DFT results

Crystal	Space group	Case	Functional	Remark	Result	observed
AgTaP2	R-3m	-	PBE	-	average DOS within approximately ±0.2 eV of the Fermi level 0.358 states/eV per atom; mean Fermi speed 3.811 10⁵ m/s	-
Al3PAs2	P3m1	+2.4% biaxial strain in the (0001) plane, other dimensions held	PBEsol	-	computed band gap 1.3 eV	-
Ge1 S4 Sb2	R3m, rhombohedral	-	r2SCAN+rVV10	-	cell volume per atom 23 Å³ per atom	-
OsNi2Si	Fm-3m	on the lattice of FeNi2Si	PBE	-	average DOS within approximately ±0.2 eV of the Fermi level 0.912 states/eV per atom; mean Fermi speed 2.244 10⁵ m/s; largest on-site spin moment 0.000 Bohr magnetons	-
F6 Li1 Pt1	R3̄, rhombohedral	-	PBE	-	unit-cell edge length c 13.68 Å; ρ 4.959 g/cm^3; mean nearest-neighbour distance 1.938 Å	a = 5.024, c = 13.623 Å
Ga1 Si1	I4̄m2, tetragonal	-	r2SCAN+rVV10	-	average DOS within approximately ±0.2 eV of the Fermi level 0.422 states/eV per atom; mean Fermi speed 11.53 10⁵ m/s	-
Ga2TeSe	-	sheet	PBEsol	-	mean 2D Young's modulus 63.32 N/m	-
2H-CuInO2	P63/mmc	-	PW91	doubtful: it includes the strain energy of another functional's geometry	enthalpy of formation -1.1 eV per atom	-
zinc rhodate spinel	-	-	r2SCAN	-	hole eff. mass (directional harmonic avg.) 2.202 m_e	-
Ga3AlBi4	R3m	-	PET-OMAD-S (machine-learned potential)	-	bulk modulus B 40 GPa	-
Hf1 Se2 Sn1 Te2	P6̄m2, hexagonal	pressurized to 3 GPa	PBE+D3(BJ)	-	average DOS within approximately ±0.2 eV of the Fermi level 0.392 states/eV per atom	-
La4Y2O9	C2/m	-	PBEsol	-	hole eff. mass (directional harmonic avg.) 1.888 m_e	-
Ca5 O1 Se4	I4/mmm, tetragonal	pressurized to 4 GPa	optB88-vdW	-	cell volume per atom 22 Å³ per atom	-
N2 Nb1 V1	P321, trigonal	-	PBE	-	average DOS within approximately ±0.4 eV of the Fermi level 0.249 states/eV per atom	-
Li2ZnSnSe4	I-4	-1% biaxial strain in the (001) plane	PBE	-	cell volume per atom 25 Å³ per atom	unstrained Li2ZnSnSe4 (Pc): volume 24.45 Å³/atom (296 K, diffraction)
Cl1 P1 Zn2	P3m1, trigonal	-	r2SCAN+D3(BJ)	-	cell volume per atom 22 Å³ per atom	-